First-principles data

TlAgCdSe2 (I-4m2, #119) / r2SCAN+rVV10 / energy of formation -0.43 eV per atom
Tm3AuN (Pm-3m, #221) / r2SCAN meta-GGA (remark: 4f moments left out) / largest atomic moment 0.10 μB / magnetisation 0.11 T / size of the spin polarisation at Fermi level 51 %
Ba2YInSe5 (Cmc21, #36) / r2SCAN meta-GGA / volume 30.4 Å³ per atom [experimental value: volume 29.37 Å³/atom (153 K, diffraction)]
TlSrF3 (P4/nmm) / HSE06 hybrid DFT / net moment 0.00 μB per atom
Ni12Fe11TiO32 (R3m, #160) / r2SCAN+U / density 5.41 g/cm³ / energy above competing phases 10 meV/atom / states at Fermi level 0.25 per eV per atom
Li5SiN3 (Imm2, #44) / r2SCAN meta-GGA / density 2.30 g/cm³ / energy above competing phases 35 meV/atom / cohesive energy 3.85 eV/atom [experimental value: Li5SiN3 (cubic, Ia-3): density 2.23 g/cm³]
Y2U2S3 (R-3m, #166) / r2SCAN meta-GGA / volume 20.1 Å³ per atom
Sr2BC2N2(CN) (P-1, #2) / r2SCAN meta-GGA / energy of formation -0.41 eV per atom
A15 V3Sb (Pm-3n, #223) / DFT (PBEsol) / volume 14.4 Å³ per atom [experimental value: volume 15.07 Å³/atom (diffraction)]
CuPa2O6 (Cmce) / r2SCAN meta-GGA / net moment 0.00 μB per atom
NaMnSi2O6 (C2/c, #15) / r2SCAN meta-GGA / energy of formation -2.67 eV per atom
Ag2BaTe2 (I4/mmm, #139), spin-restricted / r2SCAN+rVV10 / energy of formation -0.89 eV per atom
AlReCl8 (Cmcm) / r2SCAN+rVV10 / density 3.20 g/cm³ / energy above competing phases 29 meV/atom / cohesive energy 3.45 eV/atom
uranium dinitride (Fm-3m, #225), spin-restricted / r2SCAN+U / computed least direct gap 1.11 eV
CsCuFeF6 (C2/c, #15) / r2SCAN+U / spin polarisation of a current along its best direction 0.0 % / largest altermagnetic splitting 0.00 eV / mean altermagnetic splitting 0.000 eV
CdSb2O6 (P-31m, #162) / AFQMC on cohesion (against r2SCAN) / correction by AFQMC to the cohesive energy -0.02 eV per atom
clogauite (PbBi4Te4S3) / optB86b-vdW / density 7.43 g/cm³ / energy above competing phases -3 meV/atom
CuHf4N3 (R-3m, #166) / r2SCAN meta-GGA / volume 13.2 Å³ per atom
Cs2GeI4Br2 (I4/mmm) / r2SCAN+rVV10 / volume 38.9 Å³ per atom
KInSn2S6 (C2/m) / G0W0 from r2SCAN (with r2SCAN's spin-orbit coupling added) / computed least direct gap by G0W0 with spin-orbit coupling 3.24 eV / computed excess of the least direct gap over the band gap by G0W0 with spin-orbit coupling 0.17 eV
SmYSb (I4/mmm, #139) / r2SCAN meta-GGA / volume 29.3 Å³ per atom
Cs5BiO5 (P1) / r2SCAN meta-GGA / volume 25.9 Å³ per atom
potassium dichloroiodate (P4/mmm, #123) / r2SCAN meta-GGA / volume 35.9 Å³ per atom [experimental value: KICl2 (P21/c): volume 33.47 Å³/atom (diffraction)]
Ca2CN (C2/m, #12) / r2SCAN meta-GGA / volume 17.7 Å³ per atom
MnCoPtAl (P4/nmm) / r2SCAN meta-GGA / volume 13.1 Å³ per atom
MnFeO2(OH)2 (Cc, #9) / r2SCAN+U / net moment 0.00 μB per atom
bismuth arsenate (I41/amd, #141) / DFT (PBE) / density 6.51 g/cm³ / energy above competing phases 8 meV/atom / cohesive energy 4.28 eV/atom [experimental value: BiAsO4 (monoclinic, P21/c): density 7.14 g/cm³ (298 K)]
YAcO2Cl2 (Imma, #74) / r2SCAN meta-GGA / density 5.88 g/cm³ / energy above competing phases 32 meV/atom / cohesive energy 6.09 eV/atom
boron subarsenide (B6As) / r2SCAN meta-GGA / density 3.59 g/cm³ / energy above competing phases -180 meV/atom / cohesive energy 5.93 eV/atom [experimental value: density 3.583 g/cm³ (boron carbide type, rhombohedral, 300 K, X-ray)]
CaVSiO5 (P21/c, #14) / r2SCAN meta-GGA / volume 11.3 Å³ per atom
bismuth manganite (R-3, #148) / HSE06 hybrid DFT / net moment 0.80 μB per atom [experimental value: BiMnO3 (monoclinic perovskite, C2/c): saturation moment per atom 0.72 μB]
C6H16NBr (P21, #4) / r2SCAN+rVV10 / energy of formation -0.26 eV per atom